Computed values

Formula	Space group	Case	Theory	Remark	Volume [Å³/atom]	lab value
hcp Cd	P63/mmc	-	r2SCAN+D3(BJ)	-	21.2	volume 21.59 Å³/atom (diffraction)
Ga6P5As	P-4m2	-0.5% uniaxial strain along [100]	DFT (PBEsol)	-	20.4	-
hexagonal ordered In$_{0.75}$Ga$_{0.25}$N	P6$_{3}$mc, hexagonal	-1% biaxial strain parallel to (10$\bar{1}$0)	DFT-LDA	-	13.8	-
Co5Pd3	P-6m2	-	MEAM (force field)	-	12.6	-
Y2MnCoO6	P-6m2	-1% biaxial strain in the (11-20) plane	DFT (PBEsol)	not the ground state; doubtful: the cells may differ in a second way, such as a distortion that only some of them made, so their differences needn't come from the stated change	12.0	-
rhombohedral PbSiBi$_{2}$	R3m, rhombohedral	-	SCAN	-	35.6	-
tetragonal Cu$_{2}$NF	P$\bar{4}$m2, tetragonal	+2.4% axial strain in the [110] direction	SevenNet-0 (machine-learned potential)	-	11.9	-
rhombohedral GaBAsSb	R3m, rhombohedral	-	DFT-LDA	-	19.1	-